Simulation summary

thortveitite-type In2Ge2O7
functional: DFT (r2SCAN)
computed smallest direct gap: 2.361 eV
experiment: band gap 4.43 eV

delafossite AgLuO2, pressurized to 1.5 GPa
functional: HSEsol
computed smallest direct gap: 4.287 eV

Zn3Mg2O5 (R3m), -0.8% (0001) biaxial strain
functional: DFT (PBE)
computed smallest direct gap: 1.200 eV
experiment: Zn0.6Mg0.4O (alloy, wurtzite, P63mc): optical gap 4.35 eV (film, 298 K, approximate, excitonic absorption edge, barrier layers, optical transmittance)

GeSc4Te7 (P-3m1)
functional: PBE+D2
computed smallest direct gap: 1.010 eV

W2S3Se (P-3m1)
functional: HSE06@PBE
computed smallest direct gap: 2.194 eV

In2Ga2AlP5 (Cm)
functional: rev-vdW-DF2
computed smallest direct gap: 1.290 eV

MoSeTe (P-6m2), -4.5% biaxial strain in the (0001) plane, other dimensions held
functional: HSE06@PBE
computed smallest direct gap: 1.211 eV

Tl2CO3 (C2/m), +3% (010) biaxial strain
functional: DFT (PBEsol)
computed smallest direct gap: 2.415 eV

Mg3P2 (P-3m1), +1% (0001) biaxial strain
functional: DFT (PBE)
remark: doubtful: the cell isn't fully relaxed
computed smallest direct gap: 1.360 eV
experiment: unstrained Mg3P2 (Ia-3): band gap 1.6 eV (approximate value)

GeSb2Te4, freestanding sheet, uniaxial strain of +1% in the sheet plane, transverse to the shortest primitive vector
functional: LDA (VWN)
computed smallest direct gap: 0.495 eV

Al2BiScO6 (I-42m), pressurized to 7.5 GPa
functional: DFT (PBE)
computed smallest direct gap: 2.849 eV

TiZrO4 (P4/mmm)
functional: DFT (r2SCAN)
computed smallest direct gap: 1.838 eV
experiment: TiZrO4 (alloy, Pbcn): band gap 3.65 eV (diffuse reflectance at room temperature)